Computed values

DFT (r2SCAN) predicts that NpAsTe in P4/nmm (+3% uniaxial strain along [001], other dimensions held) has a calculated band gap of 0.00 eV.
hybrid DFT (HSE06) predicts that FeCd2SeTe2 in C2/m (on the lattice of FeGe2SeTe2) (remark: doubtful: the cell's symmetry or starting geometry may have kept it from a lower structure) has a net moment of 0.00 μB per atom.
DFT (r2SCAN) predicts that WS3 in Pm-3m has an energy of formation of -0.03 eV per atom.
DFT (r2SCAN) predicts that TaCo2 in Fd-3m (remark: doubtful) has a lowest optical phonon at the zone centre (negative if imaginary) of 123.5 cm⁻¹.
hybrid DFT (HSE06) predicts that Mg2CrTaN4 in P2/m (-0.75% [100] uniaxial strain) has a largest spin moment on one atom of 2.787 μB, an energy relative to the unstrained cell of 0.829 meV/atom and a uniaxial stress, positive in tension of -3.377 GPa.
DFT (PBEsol) predicts that Co4Ag3In3Sn2 in R3m (remark: not the ground state) has a net moment of 0.06 μB per atom.
SevenNet-l3i5 (machine-learned potential) gives Ta2Mo5 in I4/mmm a lowest optical phonon at the zone centre (negative if imaginary) of 59.77 cm⁻¹.
GAM predicts that Nb7In in Cmmm (pressure: 3 GPa) has a volume of 18.3 Å³ per atom.
MN12-L predicts that Cr4NiGaC2 in P-6m2 (+1.5% [11-20] uniaxial strain) has a reflectance at 589 nm of 60.60 %, a refractive index at 589 nm of 3.337, an extinction coefficient at 589 nm of 3.882, a refractive index at 193 nm of 2.046 and an extinction coefficient at 193 nm of 3.031.
DFT (PBEsol) gives Cu4ZnAl in P-1 (remark: doubtful: it relaxed to a cell whose proportions differ from the given one's by over 8%) a volume of 12.2 Å³ per atom.
DFT (r2SCAN) gives Zr6MoWN12 in Cm (+1.5% strain along [010], no Poisson relaxation) (remark: doubtful) a hole mass (harmonic mean over directions) of 1.556 m_e.
PET-OMAD-S (machine-learned potential) predicts that RbRhS2 in R3m has an elastic constant C44 of 31.66 GPa, a Poisson's ratio (Hill average) of 0.285, a longitudinal speed of sound in a polycrystal of 4.784 km/s, a transverse speed of sound in a polycrystal of 2.625 km/s and an elastic Debye temperature of 318.2 K.
r²SCAN+rVV10 predicts that Nb2CoCu in I4/mmm (+3% strain along [110], no Poisson relaxation) has a density of states within about 0.2 eV of the Fermi level of 0.900 states/eV per atom, an energy relative to the unstrained cell of 12.91 meV/atom and a uniaxial stress, positive in tension of 9.218 GPa.
hybrid DFT (HSE06) predicts that Lu4PdPtN4 in Cmmm (remark: doubtful: it includes the strain energy of another functional's geometry) has an energy of formation of -1.57 eV per atom.
hybrid DFT (HSE06) predicts that Na5PO4Te in P4/nmm (using the Ag5PO4Te cell parameters) has a mean distance to the nearest neighbour of 1.965 Å and a mean distance from the Na site to its first shell of neighbours of 2.235 Å.
PBEsol+DMFT predicts that La2CuO4 in Cmce (+1.5% uniaxial strain along [010]) has a largest lasting moment of a d shell in the paramagnet of 0.783 μB and a largest instantaneous moment of a d shell of 0.916 μB.
DFT (r2SCAN) gives Ti6C3N2 in C2/m a shortest distance from C to its first shell of neighbours of 2.033 Å and a longest distance from C to its first shell of neighbours of 2.191 Å.
PET-OMat-S (machine-learned potential) predicts that CoNiCuAl2 in P3m1 (pressure: 6 GPa) has a volume of 12.8 Å³ per atom.
DFT (r2SCAN) gives Ca2Y3LuO8 in Cm an energy of formation of -3.67 eV per atom.
SOGGA predicts that Ni2FeCo in I-4m2 (remark: doubtful: it includes the strain energy of another functional's geometry) has an energy of formation of -0.02 eV per atom.
MACE-MPA-0 (machine-learned potential) gives SrCu2SiS4 in I-42m (remark: doubtful: it relaxed to a cell whose proportions differ from the given one's by over 8%) a shear modulus (Hill average) of 14.65 GPa, a Young's modulus (Hill average) of 40.29 GPa, a Poisson's ratio (Hill average) of 0.375, a longitudinal speed of sound in a polycrystal of 4.424 km/s, a transverse speed of sound in a polycrystal of 1.979 km/s and an elastic Debye temperature of 242.5 K.
hybrid DFT (HSE06) predicts that Co7Ni5 in Pmm2 has a density of states within about 0.4 eV of the Fermi level of 0.329 states/eV per atom, a spin polarisation near the Fermi level of -38.33 % and a largest spin moment on one atom of 2.073 μB.
SCAN predicts that CaSrPBr in R3m has a calculated band gap of 1.90 eV.
MACE-MPA-0+D3(BJ) (machine-learned potential) gives RbGaAsH in P6_3mc a bulk modulus of 33 GPa.
N12-SX predicts that Cs2KAsF6 in Fm-3m has a calculated band gap of 6.11 eV.
optPBE-vdW predicts that Pd2In in Pnma (remark: doubtful: it includes the strain energy of another functional's geometry) has an energy of formation of -0.47 eV per atom. In the lab, it shows a formation enthalpy of -181.2 kJ/mol (powder, 320 K, liquid-tin solution calorimetry).
GW (G₀W₀@HSE06) gives Ag2CdSnSTe3 in P1 a calculated band gap of 0.89 eV.
BLYP gives MnAl in P4/mmm a density of states within about 0.2 eV of the Fermi level of 0.536 states/eV per atom, a mean Fermi velocity of 4.712 10⁵ m/s, a spin polarisation near the Fermi level of -39.65 % and a largest spin moment on one atom of 2.205 μB. Measurements on MnAl (τ, P4/mmm) find an ordered moment of 1.94 μB (for Mn).
DFT (PBEsol) predicts that RhCo5Ni4 in P3m1 (-0.75% biaxial strain parallel to (0001)) has a net moment of 1.14 μB per atom.
r²SCAN+rVV10 predicts that Ni5SnS2 in I4/mmm (on the lattice of Ni5GeS2) has a mean distance to the nearest neighbour of 2.253 Å and a mean distance from the Sn site to its 12 nearest neighbours of 2.575 Å.
mBEEF predicts that B2Cl3I3 in P-6 (pressure: 0.5 GPa) has a calculated band gap of 3.08 eV.
PET-OMat-S (machine-learned potential) predicts that CoNi2InSb in P3m1 (on the lattice of PdNi2InSb) has an elastic constant C44 of 41.20 GPa, a Poisson's ratio (Hill average) of 0.296, a longitudinal speed of sound in a polycrystal of 4.005 km/s, a transverse speed of sound in a polycrystal of 2.156 km/s and an elastic Debye temperature of 279.4 K.